Simulation summary

B4N3P (No. 25); PBE+D3(BJ); volume 10.5 Å³ per atom
BaSrHfZrO6 (No. 47); r2SCAN; volume 14.4 Å³ per atom
LiScF4 (lithium scandium tetrafluoride) (No. 166), at 6 GPa; PBE; volume 10.6 Å³ per atom
ordered Si0.3125Ge0.6875 (No. 156); r2SCAN; volume 21.8 Å³ per atom
Ta3W4Ag (No. 6), at 5 GPa; PBE; volume 16.7 Å³ per atom
NbMoCo4 (No. 216), +2% uniaxial strain along [111]; PBEsol; volume 12.0 Å³ per atom
Ti2Mo2CN (No. 44), -0.8% biaxial strain in the (100) plane; PBEsol; volume 12.1 Å³ per atom
MoSeTe (R3m); PBE+D3(BJ); volume 21.8 Å³ per atom
ordered Hf0.4Zr0.6O2 (No. 166), at 2 GPa; PBEsol; volume 10.6 Å³ per atom
NbCrCSi (No. 25); LDA; volume 11.8 Å³ per atom
GaAl2N3 (No. 164), +1.2% biaxial strain in the (10-10) plane; LDA; volume 8.6 Å³ per atom
Cd7S5Se2 (No. 160), +1% uniaxial strain along [1-100]; PBEsol; volume 25.8 Å³ per atom
W3MoGeSi7 (Cm), +1.2% biaxial strain in the (001) plane; PET-MAD-S 1.6 (machine-learned potential); volume 13.8 Å³ per atom
CuFeSe2 (copper iron diselenide) (No. 156), +1.5% biaxial strain in the (0001) plane; PET-OMat-S (machine-learned potential); volume 21.8 Å³ per atom; vs experiment: unstrained CuFeSe2 (P-42c): volume 21.12 Å³/atom (diffraction)
HfO2 (hafnium dioxide) (No. 137), -1% biaxial strain in the (110) plane; PBEsol; volume 10.6 Å³ per atom; vs experiment: unstrained HfO2 (P21/c): volume 11.53 Å³/atom (diffraction)
L10 PtZn, -3.6% biaxial strain in the (001) plane; PBE; volume 14.3 Å³ per atom; vs experiment: unstrained PtZn (P4/mmm): volume 14.40 Å³/atom (diffraction)